According to HSE06@PBE, perovskite MgGeO3 in Pnma (+1% biaxial strain in the (001) plane) has a calculated smallest valence-to-conduction band gap at the same k-point of 4.524 eV. Experiment gives unstrained MgGeO3 (Pbca) an optical gap of 5.68 eV (polycrystal, 295 K, diffuse reflectance).
According to HSE06@PBE, CuAu-ordered GaInP2 (+0.8% equibiaxial strain in (001)) has a calculated smallest valence-to-conduction band gap at the same k-point of 1.710 eV. Experimentally, unstrained GaInP2 (alloy, F-43m) has a band gap of 1.9 eV (295 K).
According to DFT-PBEsol, NaCuS in P4/nmm has a calculated smallest valence-to-conduction band gap at the same k-point of 0.340 eV.
According to PBE0@PBE, Hf3N4 in I-43d has a calculated smallest valence-to-conduction band gap at the same k-point of 3.760 eV. As measured, Hf3N4 (cubic Th3P4 type, I-43d) has a band gap of 1.8 eV (nearly direct; spectroscopy combined with theory, soft X-ray spectroscopy).
At the DFT-r2SCAN level, CsGeClI2 in Pmmm, no. 47 (keeping the CsSnClI2 lattice) shows a calculated smallest valence-to-conduction band gap at the same k-point of 2.420 eV.
At the DFT (LDA) level, YScAlN3 in P3m1, no. 156 shows a calculated smallest valence-to-conduction band gap at the same k-point of 1.310 eV.
According to PBEsol+D3, pyrite-type tin dioxide (external pressure of 6 GPa) has a calculated smallest valence-to-conduction band gap at the same k-point of 0.751 eV. As measured, SnO2 (rutile, P42/mnm) at ambient pressure has a band gap of 3.8 eV (powder, UV-vis-NIR diffuse reflectance).
At the DFT (LDA) level, CsRbPtI6 in F-43m, no. 216 shows a calculated smallest valence-to-conduction band gap at the same k-point of 0.286 eV.
At the DFT-HSE06 level, WMoSe4 in P-6m2, no. 187 shows a calculated smallest valence-to-conduction band gap at the same k-point of 1.815 eV. When WMoSe4 (alloy, P63/mmc) is measured, the smallest direct gap is 1.56 eV (optical absorption at room temperature).
At the HSE06@PBE level, WMo3Te8 in P-6m2, no. 187 (uniaxial ε_[11-20] = -3%, ε_⊥ = 0) shows a calculated smallest valence-to-conduction band gap at the same k-point of 1.490 eV.
According to DFT-PBEsol, GeSiO4 in Cmmm, no. 65 (under uniaxial strain of -2.4% in the [100] direction) has a calculated smallest valence-to-conduction band gap at the same k-point of 3.170 eV.
According to PBE0, wurtzite AlP in P63mc (on the lattice of GaP) has a calculated smallest valence-to-conduction band gap at the same k-point of 4.040 eV. Measurements on unstrained AlP (F-43m) find a smallest direct gap of 3.62 eV (experimental value from Madelung's handbook).
At the PBE+D3(BJ) level, In3GaTe2S2 in P3m1, no. 156 shows a calculated smallest valence-to-conduction band gap at the same k-point of 0.410 eV.
According to DFT-PBE, SnCSi2O8 in C2, no. 5 (keeping the GeCSi2O8 lattice) has a calculated smallest valence-to-conduction band gap at the same k-point of 2.999 eV.
According to DFT-PBEsol, MgZn7O8 in C2/m, no. 12 (+1% equibiaxial strain in (001)) has a calculated smallest valence-to-conduction band gap at the same k-point of 1.090 eV.
At the DFT-PBE level, scandium tantalate (ScTaO4) in I41/a, no. 88 (+3.38% shear deformation between [110] and [001]) shows a calculated smallest valence-to-conduction band gap at the same k-point of 4.034 eV.
At the r2SCAN0 level, HgZnTe2 in R3m, no. 160 shows a calculated smallest valence-to-conduction band gap at the same k-point of 1.454 eV.
At the GW (G0W0@PBE) level, InBN2 in P3m1 shows a calculated smallest valence-to-conduction band gap at the same k-point of 1.471 eV.
At the GW (G0W0@PBE) level, KO3Br in R3m, no. 160 (remark: doubtful: the step to a band edge, which was taken from another method's bands, may not hold here) shows a calculated smallest valence-to-conduction band gap at the same k-point of 6.122 eV.
At the HSE06@PBE level, NaSbTe2 in R-3m, no. 166 shows a calculated smallest valence-to-conduction band gap at the same k-point of 1.492 eV. In experiments on NaSbTe2 (alloy, Fm-3m), the band gap is 0.47 eV.
According to HSE06@PBE, rocksalt barium selenide in Fm-3m, no. 225 has a calculated smallest valence-to-conduction band gap at the same k-point of 3.044 eV. As measured, it has a smallest direct gap of 3.66 eV (NaCl type, single crystal, 2 K, direct gap at X point).
At the DFT (LDA) level, Ge3Si in P3m1, no. 156 (+0.75% equibiaxial strain in (0001)) shows a calculated smallest valence-to-conduction band gap at the same k-point of 0.213 eV.
At the PBE0@PBE level, a sheet of In4Ga2Se5S (-0.75% biaxial strain in its plane) shows a calculated smallest valence-to-conduction band gap at the same k-point of 3.474 eV.
According to rev-vdW-DF2, BaSrHf2O6 in P4/mmm, no. 123 (uniaxial ε_[110] = +2%, ε_⊥ = 0) (remark: doubtful: the cells may differ in a second way, such as a distortion that only some of them made, so their differences needn't come from the stated change) has a calculated smallest valence-to-conduction band gap at the same k-point of 3.767 eV.
At the PBE0 level, Sr2ZrTiO6 in P4/mmm, no. 123 shows a calculated smallest valence-to-conduction band gap at the same k-point of 4.674 eV.
According to GW (G0W0@PBE), HfPtS2Se2 in Pm, no. 6 has a calculated smallest valence-to-conduction band gap at the same k-point of 1.387 eV.
According to GW (G0W0@PBE), zirconium titanate (ZrTiO4) in I-4m2, no. 119 (keeping the HfZrO4 lattice) has a calculated smallest valence-to-conduction band gap at the same k-point of 3.801 eV. As measured, unstrained ZrTiO4 (alloy, Pbcn) has a band gap of 3.65 eV (diffuse reflectance at room temperature).
According to HSE06@PBE, GeSi2N4 in P21/m (+0.8% biaxial strain in the (001) plane) has a calculated smallest valence-to-conduction band gap at the same k-point of 4.960 eV.
At the PBE+D3(BJ) level, GaBO2Te in Cc shows a calculated smallest valence-to-conduction band gap at the same k-point of 1.176 eV.
At the DFT-PBE level, Ge2Sc2Te5 in P-3m1, no. 164 shows a calculated smallest valence-to-conduction band gap at the same k-point of 0.771 eV.
According to HSE06@PBE, Ge3Si3N8 in Pm, no. 6 has a calculated smallest valence-to-conduction band gap at the same k-point of 4.922 eV.
According to GW (G0W0@PBE), rhombohedral KNbO3 in R3m has a calculated smallest valence-to-conduction band gap at the same k-point of 4.834 eV.